Benchmark for LaSi3N5 (P212121)

Lattice thermal conductivity at 300 K
- lab: 4.1 W/(m K) (thermal conductivity, ceramic)
- calculated, r²SCAN: 7.8 W/(m K)
- calculated, Boltzmann equation in r2SCAN: 7.81 W/(m K)

Young's modulus
- lab: 246 GPa (ceramic)
- calculated, r²SCAN: 257 GPa
- calculated, r2SCAN+rVV10: 258 GPa

Band gap
- lab: 4.5 eV (optical gap, as the onset of absorption, at an unstated temperature, by diffuse reflectance)
- calculated, DD-r2SCANH with spin-orbit coupling: 5.39 eV
- calculated, r2SCAN+rVV10: 3.70 eV
- calculated, DD-RSH-CAM: 5.40 eV
- calculated, HSE: 4.72 eV
- calculated, r²SCAN: 3.70 eV

Poisson's ratio
- lab: 0.238 (ceramic)
- calculated, r²SCAN: 0.26